DFT results

Calculations on HfS$_{2}$ in Pnma with r2SCAN+rVV10 yield a heat of formation of -1.77 eV atom⁻¹. With DFT-r2SCAN, we obtain for ZrMoP in P-62m (no spin) a V/N of 16.0 Å3/atom. Calculations on CsRb2AuO2 in Pnnm with DFT-HSE06 yield a calculated band gap of 2.82 eV. With r2SCAN+rVV10, we obtain for RbCd$_{6}$ in P$\bar{3}$1m a heat of formation of -0.03 eV atom⁻¹. Calculations on InBF$_{4}$ in P4/nmm with DFT-HSE06 yield a calculated band gap of 5.31 eV. Calculations on α-NaFeO2-type KBiS$_{2}$ with r2SCAN+rVV10 yield a largest principal effective mass of holes of 16.87 m0, an energy separation to the next band at the valence band maximum of 0.93 eV, a minimum interband spacing to the next-higher band over near-edge electron states of 1.32 eV, a minimum VB1–VB2 splitting over states near the VBM of 0.59 eV and a maximum electron or hole effective mass over all directions of 16.87 m0. With DFT-HSE06, we obtain for BaZnAlI$_{7}$ in P1 a calculated band gap of 4.13 eV. With linear response in PBEsol, we obtain for CaPtH3 in Pm-3m an electron-phonon coupling constant λ of 0.31. With r2SCAN with independent particles and HSE06's gap, at long wavelengths, we obtain for Ba$_{3}$ZnMoO$_{7}$ in Cmcm a zero-frequency birefringence at the independent-particle level of 0.002 and a long-wavelength refractive index (IPA) of 2.17. In the lab, K2Al2Sb2O7 (P-3m1) shows a volume of 17.00 Å³/atom (293 K, diffraction). Calculations on K$_{2}$Al$_{2}$Sb$_{2}$O$_{7}$ in R$\bar{3}$m with DFT-r2SCAN yield a V/N of 17.8 Å3/atom. With r2SCAN+rVV10, we obtain for KYCdTe3 in Cmcm a crystal density of 5.11 g/cm³, a decomposition energy (negative if stable) of 23 meV per atom and a cohesive energy of 3.61 eV atom⁻¹. Calculations on Sr$_{3}$(BO$_{3}$)$_{2}$ in R$\bar{3}$c with DFT-r2SCAN yield a crystal density of 4.26 g/cm³, a decomposition energy (negative if stable) of -80 meV per atom and a cohesive energy of 6.26 eV atom⁻¹.